First-principles data

According to HSE06@PBE, bismuth tellurochloride in P63mc (+3% biaxial strain in the (0001) plane) has a calculated band gap of 1.4 eV. As measured, unstrained BiTeCl (polar hexagonal layered, P63mc) has a band gap of 0.7 eV (optical spectroscopy). At the PW91 level, As2Ga7P5 in R3m shows a calculated band gap of 0.9 eV. At the HSE06 level, an atomically thin sheet of SSeSn shows a calculated band gap of 0.8 eV. At the HSE06 level, GeO6SiTi in P2 (-1% biaxial strain in the (001) plane) shows a calculated band gap of 6.1 eV. According to r2SCAN, Zr2Ti2Pt3Si5 in C2 (on the lattice of Zr2Ti2Ge3Si5) has a calculated band gap of 0.0 eV. According to HSE06@PBE, LiNaNbO6Ta in C2 (-2% biaxial strain in the (100) plane) has a calculated band gap of 5.9 eV. At the r2SCAN+D3(BJ) level, MgS2Sr in R-3m shows a calculated band gap of 3.1 eV. According to PBE, ScCuS2 in P3m1 (-0.8% uniaxial strain along [0001]) has a calculated band gap of 0.8 eV. Experimentally, unstrained ScCuS2 (P3m1) has a band gap of 1.8 eV (optical absorption).